Computed values

When orthorhombic KCNS is calculated with PBEsol, the atomic volume is 20.5 Å³/atom. Measurements on it find a volume of 20.93 Å³/atom (diffraction).

When β-germanium nitride (No. 176) (+0.75% (0001) biaxial strain) is calculated with PET-MAD-S 1.6 (machine-learned potential), the strain-induced change in total energy is 1.762 meV/atom and the average in-plane stress (tensile positive) is 3.035 GPa.

When SiGe (No. 44) (ε_biax = +2% in the (001) plane, all other strains zero) is calculated with PBE, the strain-induced change in total energy is 10.02 meV/atom and the average in-plane stress (tensile positive) is 3.491 GPa.

We ran r2SCAN on MgHfHg6 (No. 187) (uniaxial strain ε = -0.75% along [0001]) and found that its a is 6.449 Å, its lattice parameter c is 4.772 Å, its crystallographic density Dx is 13.59 g/cm3, its nearest-neighbor distance averaged over all atoms is 2.998 Å, its distance from mercury to the closest atom in its first coordination shell is 2.996 Å and its maximum distance from Hg to its first-shell neighbors is 3.311 Å.

We ran LDA on W (tungsten) (No. 223) and found that its density of states within about 0.2 eV of the Fermi energy is 0.277 states/eV per atom.

When hcp Nb (P63/mmc) is calculated with r2SCAN, the crystallographic density Dx is 8.339 g/cm3, the nearest-neighbor distance averaged over all atoms is 2.854 Å, the a is 2.854 Å, the lattice parameter c is 5.246 Å and the ⟨d⟩ from the Nb site to its 12 NNs is 2.976 Å. When Nb (bcc, Im-3m) is measured, the density is 8.58 g/cm³.

We ran PET-MAD-S 1.6 (machine-learned potential) on AgLaNb2O7 (No. 119) and found that its atomic volume is 14.6 Å³/atom. Experiment gives AgLaNb2O7 (I41/acd) a volume of 14.63 Å³/atom (diffraction).

We ran PET-MAD-S 1.6+D3(BJ) (machine-learned potential) on SnGeO4 (No. 65) (uniaxial strain ε = -0.8% along [100]) and found that its atomic volume is 10.6 Å³/atom.

When In2Al3N5 (No. 166) (ε_biax = +2.4% in the (0001) plane, all other strains zero) is calculated with PBE, the direction-averaged hole mass mh (harmonic mean) is 0.800 m_0, the strain-induced change in total energy is 18.27 meV/atom and the average in-plane stress (tensile positive) is 11.52 GPa.

When NiInSn2 (P-6m2) (on the lattice of AuInSn2) is calculated with LDA (remark: doubtful), the density of states within about 0.2 eV of the Fermi energy is 0.695 states/eV per atom.

We ran PBE on CuInGaO4 (No. 160) and found that its atomic volume is 12.0 Å³/atom.

We ran PBEsol on wüstite (iron(II) oxide) (-0.5% (001) biaxial strain) and found that its net magnetization is 2.00 Bohr magnetons per atom.

When TaVMoO8 (P1) (P1 order with 80% unlike pairs) is calculated with LDA (remark: doubtful: the cells may differ in a second way, such as a distortion that only some of them made, so their differences needn't come from the stated change), the calculated bandgap energy is 1.29 eV.

We ran HSE06@PBE on Tl2Ga2Se3Te (No. 156) (remark: doubtful: the step to a band edge, which was taken from another method's bands, may not hold here) and found that its calculated bandgap energy is 0.00 eV.

When Ni2AuSn (No. 63) (+1.2% (001) biaxial strain) is calculated with PBEsol, the a is 6.139 Å, the unit-cell edge length b is 8.886 Å, the lattice parameter c is 4.228 Å, the crystallographic density Dx is 12.47 g/cm3, the nearest-neighbor distance averaged over all atoms is 2.586 Å and the distance from nickel to the closest atom in its first coordination shell is 2.572 Å.

We ran r2SCAN+D3(BJ) on Ca2SbTaO6 (No. 87) (at p = 2 GPa) and found that its atomic volume is 13.3 Å³/atom.